Simulation summary

CdHgSeTe (P3m1, trigonal)
functional: PET-OMAD-S (machine-learned potential)
remark: without LO-TO splitting
highest optical phonon frequency at Γ: 160 cm⁻¹

GeMg₂O₆Sn (R3, rhombohedral)
functional: revPBE+D3(BJ)
remark: without LO-TO splitting
highest optical phonon frequency at Γ: 657 cm⁻¹

Hg₂S₃SeZn₂ (P3m1, trigonal)
functional: Stillinger-Weber (force field)
remark: without LO-TO splitting
highest optical phonon frequency at Γ: 448 cm⁻¹

RuCoSi4 (P4/mmm)
functional: PET-OMat-S (machine-learned potential)
remark: without LO-TO splitting
highest optical phonon frequency at Γ: 343 cm⁻¹

CdTe₂Zn (P3m1, trigonal)
functional: DFT-PBE
remark: without LO-TO splitting
highest optical phonon frequency at Γ: 165 cm⁻¹

cubic SrTiO3 (Pm-3m), -1.5% uniaxial strain along [111]
functional: DFT (LDA)
remark: without LO-TO splitting
highest optical phonon frequency at Γ: 573 cm⁻¹
measured: unstrained SrTiO3 (cubic perovskite, Pm-3m): highest zone-centre phonon = 546 cm⁻¹ (earlier experimental reports)

c-BP, -1% strain applied along the [110] axis
functional: CHGNet 0.3.0 (machine-learned potential)
remark: without LO-TO splitting
highest optical phonon frequency at Γ: 531 cm⁻¹
measured: unstrained BP (zinc blende, F-43m): highest zone-centre phonon = 794 cm⁻¹ (300 K, Raman scattering)

Bi₄S₃Te₃ (P2/m, monoclinic)
functional: MACE-MPA-0+D3(BJ) (machine-learned potential)
remark: without LO-TO splitting
highest optical phonon frequency at Γ: 226 cm⁻¹

As₂CaCd₂ (P-3m1, trigonal)
functional: LAK
remark: doubtful: the result may have an error that comes from the set-up or the analysis; without LO-TO splitting
highest optical phonon frequency at Γ: 175 cm⁻¹

Cd₂SSe (P3m1, trigonal), at 2 GPa
functional: Stillinger-Weber (force field)
remark: without LO-TO splitting
highest optical phonon frequency at Γ: 373 cm⁻¹

zinc-blende ClCu (F-43m, cubic), +2% [001] uniaxial strain, lateral dimensions fixed
functional: GFN1-xTB (tight binding)
remark: without LO-TO splitting
highest optical phonon frequency at Γ: 215 cm⁻¹
measured: unstrained ClCu (F-43m): highest zone-centre phonon = 173 cm⁻¹ (single crystal, 80 K, Raman)

MoO₁₂Te₃ (P4/m, tetragonal)
functional: MACE-MPA-0 (machine-learned potential)
remark: without LO-TO splitting
highest optical phonon frequency at Γ: 872 cm⁻¹

Co₃FeNi₂ (P3m1, trigonal)
functional: PET-OMat-S (machine-learned potential)
remark: without LO-TO splitting
highest optical phonon frequency at Γ: 291 cm⁻¹

AlAs₂Ga₃Sb₂ (Cm, monoclinic)
functional: DFT-PBEsol
remark: without LO-TO splitting
highest optical phonon frequency at Γ: 350 cm⁻¹

AuCu₃Mg₂ (R-3m, rhombohedral)
functional: EAM (force field)
remark: without LO-TO splitting
highest optical phonon frequency at Γ: 258 cm⁻¹

CGe (P3m1, trigonal), ε_biax = -4.5% in the (0001) plane, all other strains zero
functional: MACE-MPA-0 (machine-learned potential)
remark: without LO-TO splitting
highest optical phonon frequency at Γ: 758 cm⁻¹

Br₃ClNa₄ (Pm-3m, cubic)
functional: DFT-PBEsol
remark: without LO-TO splitting
highest optical phonon frequency at Γ: 165 cm⁻¹

antiperovskite Ca₃OSn (Pm-3m, cubic)
functional: DFT-PBEsol
remark: without LO-TO splitting
highest optical phonon frequency at Γ: 298 cm⁻¹

Sn2CdSeTe2 (P3m1)
functional: PET-OMat-S (machine-learned potential)
remark: without LO-TO splitting
highest optical phonon frequency at Γ: 143 cm⁻¹

anatase O₂Ti (I4₁/amd, tetragonal), (100)-plane biaxial strain: -3%
functional: DFT (r2SCAN)
remark: without LO-TO splitting
highest optical phonon frequency at Γ: 697 cm⁻¹
measured: unstrained O2Ti (anatase, I41/amd): highest zone-centre phonon = 639 cm⁻¹ (powder, Raman)

L12 Ir₃Ta, ε_biax = +2.25% in the (001) plane, all other strains zero
functional: vdW-DF-C09
remark: without LO-TO splitting
highest optical phonon frequency at Γ: 160 cm⁻¹

zinc-blende GaN (F-43m, cubic)
functional: PW91
remark: without LO-TO splitting
highest optical phonon frequency at Γ: 558 cm⁻¹
measured: highest zone-centre phonon = 552 cm⁻¹

MgO₂Zn (Pmn2₁, orthorhombic), -2.4% [001] uniaxial strain, lateral dimensions fixed
functional: PET-MAD-S 1.6 (machine-learned potential)
remark: without LO-TO splitting
highest optical phonon frequency at Γ: 646 cm⁻¹

BaCaO₆Sn₂ (P4/mmm, tetragonal)
functional: DFT (LDA)
remark: without LO-TO splitting
highest optical phonon frequency at Γ: 818 cm⁻¹

rock-salt TaC (Fm-3m)
functional: MS2
remark: without LO-TO splitting
highest optical phonon frequency at Γ: 570 cm⁻¹

HfN₇Ti₆ (C2/m, monoclinic)
functional: SevenNet-0 (machine-learned potential)
remark: without LO-TO splitting
highest optical phonon frequency at Γ: 576 cm⁻¹

Cs3LuBr6 (Fm-3m)
functional: SevenNet-l3i5 (machine-learned potential)
remark: without LO-TO splitting
highest optical phonon frequency at Γ: 167 cm⁻¹

AlIn₅P₆ (P3m1, trigonal)
functional: PET-OMat-S (machine-learned potential)
remark: without LO-TO splitting
highest optical phonon frequency at Γ: 423 cm⁻¹

Br₃Ce₂Cl₃ (Pm, monoclinic)
functional: PET-OMat-S (machine-learned potential)
remark: without LO-TO splitting
highest optical phonon frequency at Γ: 201 cm⁻¹

Hg2SSe (P-4m2)
functional: rev-vdW-DF2
remark: without LO-TO splitting
highest optical phonon frequency at Γ: 217 cm⁻¹

ZrHfO4 (P-4m2)
functional: PW91
remark: without LO-TO splitting
highest optical phonon frequency at Γ: 654 cm⁻¹

CdHgSSe (R3m), -0.5% uniaxial strain along [0001]
functional: MACE-MPA-0 (machine-learned potential)
remark: without LO-TO splitting
highest optical phonon frequency at Γ: 239 cm⁻¹